Simulation summary

r2SCAN+rVV10 predicts that AlN in P6₃/mmc, No. 194 has a cell volume per atom of 15.3 Å³ per atom. Experimentally, AlN (P63mc) has a volume of 10.43 Å³/atom (diffraction).
PBEsol gives AlTaO4 in I41md a frequency of the lowest Γ-point optical mode (negative values denote imaginary frequencies) of 98.25 cm⁻¹, a one-third of the trace of the high-frequency dielectric tensor of 4.746, a mean long-wavelength refractive index of 2.179 and a ne − no of 0.027.
r2SCAN+rVV10 gives N₂S₂SiV₂ in P6̄m2, No. 187 (-0.8% (0001) biaxial strain) an E_strain of 2.550 meV per atom and an average in-plane stress (tensile positive) of -4.403 GPa.
PBE+D3(BJ) gives tetragonal BiIO in P4/nmm, No. 129 a static dielectric constant of 43.6.
CHGNet 0.3.0 (machine-learned potential) predicts that Al₂As₅GaIn₂ in R3m, No. 160 has a cell volume per atom of 25.8 Å³ per atom.
PBE gives AlCu in P6₃/mmc, No. 194 a density ρ of 4.815 g/cm³, an average nearest-neighbor distance of 2.492 Å, a cell parameter a of 3.834 Å and a ⟨d⟩ from the Al site to its 6 NNs of 2.530 Å. When AlCu (body-centered orthorhombic) is measured, the density is 5.13 g/cm³.
MACE-MPA-0 (machine-learned potential) gives La₃LuO₆ in Cm, No. 8 a cell volume per atom of 15.8 Å³ per atom.
PBEsol gives SnSiO4 in I-4 a conduction-band effective mass of 0.60 m₀.